compound, symmetry, expt., functional, remark, heat of formation [eV/atom]
ottemannite tin sesquisulfide, -, "formation enthalpy -254.5 kJ/mol (powder, 298 K, Knudsen effusion mass loss)", optB86b-vdW, -, -0.49
CrC6O6 (hexacarbonylchromium), Pnma, -, revPBE+D3, D3 may have made this false, -0.73
low-temperature germanium disulfide, Fdd2, "GeS2 (P21/c): formation enthalpy -125 kJ/mol (at 298 K, by fluorine bomb calorimetry)", PBE, it relaxed far from the starting structure, -0.33
YGa2 intermetallic, P6/mmm, "formation enthalpy -204 kJ/mol, or -0.706 eV per atom (give or take 0.024, by direct synthesis calorimetry)", RPBE, -, -0.64
CoP2 (cobalt diphosphide), P21/c, -, B3LYP, -, -0.34
B20 MnSi, P213, formation enthalpy -60 kJ/mol, PBEsol, -, -0.53
rock-salt chromium nitride, Fm-3m, formation enthalpy -29.8 kcal/mol (298 K), "PET-OMat (a learned potential that was trained on PBE), at its own relaxed structure and not DFT's", -, -0.39
rhombohedral gallium fluoride, -, "formation enthalpy -1163 kJ/mol, or -3.0134 eV/atom (298 K)", r2SCAN, -, -2.89
Cr2(SO4)3 (chromic sulfate), R-3, formation enthalpy -695.7 kcal/mol (298 K), MS2, -, -1.64
A15 V3Ir, Pm-3n, -, vdW-DF2, -, -0.47
α-trimanganese tetraoxide, -, formation enthalpy -328 kcal/mol, vdW-DF2, -, -1.97
O'3-sodium nickel oxide, -, -, rVV10, -, -1.32
B11 TiAg, P4/nmm, "formation enthalpy -3.199 kJ/mol, or -0.01658 eV/atom (powder, direct synthesis calorimetry)", "MACE-MPA-0 (a learned potential that was trained on PBE), at its own relaxed structure and not DFT's", -, -0.07
CuAl2O4, Fd-3m, "formation enthalpy -1824 kJ/mol (powder, DSC of the reaction with CO)", r²SCAN+rVV10, -, -2.57
β-MgMoO4, C2/m, formation enthalpy -329.9 kcal/mol (298 K), r²SCAN+D4, -, -2.53
zincospiroffite (Zn2Te3O8), -, "formation enthalpy -1722 kJ/mol (powder, 298.15 K, acid-solution calorimetry in 5 N HCl)", PBE+D3, -, -1.18